DFT results

rubidium telluride (RbTe) (Pbam, no. 55)
functional: DFT-r2SCAN
theoretical density: 4.393 g cm⁻³
average nearest-neighbor distance ⟨dNN⟩: 3.226 Å
lattice constant a: 5.886 Å
unit-cell edge length b: 11.20 Å
unit cell dimension c: 4.889 Å
mean bond length at the Rb site for 11-fold coordination: 3.822 Å
experiment: a = 11.151, b = 5.854, c = 4.821 Å (Rietveld refinement of powder diffraction data, on the paper's own axes)

niobium molybdenum silicide (NbMoSi) (Fmmm, no. 69)
functional: DFT-r2SCAN
electronic DOS in a window of about ±0.2 eV centered on the Fermi energy: 0.796 states/eV per atom
polarization-averaged intraband plasma energy: 4.134 eV
direction-averaged resistivity scaling figure of merit (ρ0λ): 11.16 10⁻¹⁶ Ω m²

potassium lithium indium chloride (K2LiInCl6) (P-3m1, no. 164)
functional: DFT-r2SCAN
εs: 13.9

calcium yttrium titanium oxide (CaY2TiO6) (R3, no. 146)
functional: MS-PBEl
ΔEf: -3.30 eV per atom

TaNbMoRh intermetallic (P4mm, no. 99)
functional: vdW-DF3-opt2
atomic volume: 16.2 A^3/atom

BaCa8As5P (P1, no. 1)
functional: DFT-PBEsol
largest normal-mode wavenumber at the simulation cell's Brillouin-zone center: 269.6 cm⁻¹
formation energy referenced to the R-3 phases of BaCa8As6 and BaCa8P6: 0.989 meV atom⁻¹
direction-averaged hole mass mh (harmonic mean): 0.487 m0

LaPtGe2Al (I4mm, no. 107)
functional: DFT-HSE06
frequency of the lowest Γ-point optical mode (negative values denote imaginary frequencies): 78.62 cm⁻¹

CdAlAsS (R3m, no. 160)
functional: DFT (LDA)
atomic volume: 22.8 A^3/atom